{"compound": "Al5GaP3As3", "space_group": "No. 25", "system": "neutral missing P atom (site 2 of 3), calculated in a cell of 24 atoms", "method": "PBEsol", "calculated largest gap near EF [eV]": 0.647, "calculated energy gap between occupied and unoccupied states [eV]": 0.000}
{"compound": "ordered CdS0.25Se0.25Te0.5", "space_group": "No. 115", "system": "neutral Te-on-Se antisite, calculated in a cell of 32 atoms", "method": "vdW-DF2", "calculated largest gap near EF [eV]": 0.294, "calculated energy gap between occupied and unoccupied states [eV]": 0.294}
{"compound": "cuprite cuprous oxide", "method": "r2SCAN", "calculated largest gap near EF [eV]": 0.794, "calculated energy gap between occupied and unoccupied states [eV]": 0.794, "experiment": "band gap 2.17 eV (cuprite)"}
{"compound": "SrAg2SnS3Se", "space_group": "P1", "method": "DD-r2SCANH", "calculated largest gap near EF [eV]": 1.357, "calculated energy gap between occupied and unoccupied states [eV]": 1.357}
{"compound": "ordered MoS0.25Se0.5Te1.25", "space_group": "No. 156", "method": "r2SCAN-L", "calculated largest gap near EF [eV]": 0.208, "calculated energy gap between occupied and unoccupied states [eV]": 0.208}
{"compound": "Ga3In3P5As", "space_group": "No. 156", "system": "neutral P-on-Ga antisite (site 2 of 3), calculated in a cell of 36 atoms", "method": "HSE06+D3(BJ)", "calculated largest gap near EF [eV]": 0.441, "calculated energy gap between occupied and unoccupied states [eV]": 0.441, "net magnetic moment of the simulation cell (spin only) [μ_B]": 0.000, "maximum atom-resolved spin moment [μ_B]": 0.000}
{"compound": "magnesium orthosilicate", "space_group": "No. 164", "method": "BLYP", "calculated largest gap near EF [eV]": 5.054, "calculated energy gap between occupied and unoccupied states [eV]": 5.054, "experiment": "Mg2SiO4 (forsterite, Pnma): band gap 8.7 eV (300 K, normal-incidence specular reflectance)"}
{"compound": "BiTaO4", "space_group": "P-1", "system": "Ru substituting for Ta (site 1 of 2), 1 in 4", "method": "rSCAN", "calculated largest gap near EF [eV]": 0.927, "calculated energy gap between occupied and unoccupied states [eV]": 0.927, "experiment": "undoped BiTaO4 (P-1): band gap 3.06 eV (powder, UV-vis diffuse reflectance)"}
{"compound": "fergusonite LaNbO4", "space_group": "C2/c", "system": "S substituting for O (site 2 of 2), 1 in 16", "method": "HSE06", "calculated largest gap near EF [eV]": 4.002, "calculated energy gap between occupied and unoccupied states [eV]": 4.002, "experiment": "LaNbO4 (C2/c): optical gap 4.35 eV (from a fit that allows for excitons, at an unstated temperature, by diffuse reflectance, on a powder)"}
{"compound": "wolframite-type gallium tantalate", "system": "Hg at the Ga position, substitution level 1/4", "method": "LDA+U", "remark": "doubtful: the moment doesn't fit the electron count, so bands are partly filled on this k-mesh", "calculated largest gap near EF [eV]": 2.870, "calculated energy gap between occupied and unoccupied states [eV]": 0.000, "experiment": "undoped GaTaO4 (P2/c): band gap 4.61 eV (powder, diffuse reflectance)"}
{"compound": "copper molybdate-III", "space_group": "No. 2", "method": "LC-ωPBE", "remark": "not the ground state", "calculated largest gap near EF [eV]": 7.514, "calculated energy gap between occupied and unoccupied states [eV]": 7.514, "maximum atom-resolved spin moment [μ_B]": 0.772}
{"compound": "AgYSe2", "space_group": "No. 19", "system": "Ca at the Y position, substitution level 1/8", "method": "HSE06", "calculated largest gap near EF [eV]": 1.991, "calculated energy gap between occupied and unoccupied states [eV]": 0.000}